Cs2In3 (I4/mmm): theory against experiment

Lattice constant c. Calculations give 16.28 Å with GGA-PBEsol. Measurements give 16.512 Å (diffraction).

Lattice constant a. Calculations give 6.933 Å with GGA-PBEsol. Measurements give 6.91 Å (diffraction).